Mg6S3OSe2 (P1)
functional: HSE06
ΔHf: -1.64 eV per atom

Sn2TeSe5S (Cm)
functional: HSE06+D3(BJ)
ΔHf: -0.30 eV per atom

BaSb2O6 (barium antimonate) (P4/mmm, #123)
functional: TM
ΔHf: -1.88 eV per atom

NbRuCo2 (P4/mmm, #123)
functional: r²SCAN
ΔHf: -0.04 eV per atom

Ga6Si5 (R-3c, #167)
functional: LDA
remark: doubtful: it includes the strain energy of another functional's geometry
ΔHf: 0.14 eV per atom

Ge2S3Te (Pmn21)
functional: OFR2
remark: doubtful: it includes the strain energy of another functional's geometry
ΔHf: -0.13 eV per atom

Er2SbO2 (I4/mmm, #139)
functional: SevenNet-l3i5 (machine-learned potential)
ΔHf: -2.74 eV per atom

KNa3Pt2H4 (P-4m2)
functional: WC
ΔHf: -0.29 eV per atom

CaMnBrCl5 (P1, #1)
functional: LDA
remark: doubtful: it includes the strain energy of another functional's geometry
ΔHf: -1.68 eV per atom

Zr4Cu (I4/mmm, #139)
functional: SG4
ΔHf: -0.07 eV per atom

B19 VPt (Pmma, #51)
functional: mBEEF
ΔHf: -0.71 eV per atom

PdRhIn2 (P4/mmm)
functional: r²SCAN
ΔHf: -0.53 eV per atom

ordered Pb2MgS1.5Se1.5 (C2/m, #12)
functional: LAK
remark: doubtful: it includes the strain energy of another functional's geometry
ΔHf: -0.92 eV per atom

ordered YHf0.25Zr0.75Sb (C2/m, #12)
functional: SevenNet-0 (machine-learned potential)
ΔHf: -0.81 eV per atom

RuTiCN (Amm2, #38)
functional: r²SCAN
ΔHf: -0.36 eV per atom

Zr2Co2NiPd (C2/m)
functional: optB86b-vdW
remark: doubtful: it includes the strain energy of another functional's geometry
ΔHf: -0.39 eV per atom

BP (boron phosphide) (P6_3/mmc, #194)
functional: LDA
ΔHf: 0.71 eV per atom
expt.: BP (F-43m): formation enthalpy = -115 kJ/mol (give or take 0.024, from β-rhombohedral boron and white phosphorus, at 298 K, by fluorine combustion calorimetry)

SiBiTe3 (P-31m, #162)
functional: r2SCAN+rVV10
ΔHf: -0.22 eV per atom

RbKNaP (F-43m, #216)
functional: PBEsol
ΔHf: -0.20 eV per atom

Ba2SrTl2AsP3 (Cm, #8)
functional: HSE06
ΔHf: -0.74 eV per atom

ZnVO3 (Cmcm)
functional: LDA
remark: doubtful: it includes the strain energy of another functional's geometry
ΔHf: -2.22 eV per atom

TiSn (P6/mmm, #191)
functional: WC
remark: doubtful: it includes the strain energy of another functional's geometry
ΔHf: -0.29 eV per atom

HfNb2Mo (Immm, #71)
functional: HSE06
remark: doubtful: it includes the strain energy of another functional's geometry
ΔHf: -0.04 eV per atom

GaAlAs2 (C2/m)
functional: PET-OMat-S+D3(BJ) (machine-learned potential)
ΔHf: -0.16 eV per atom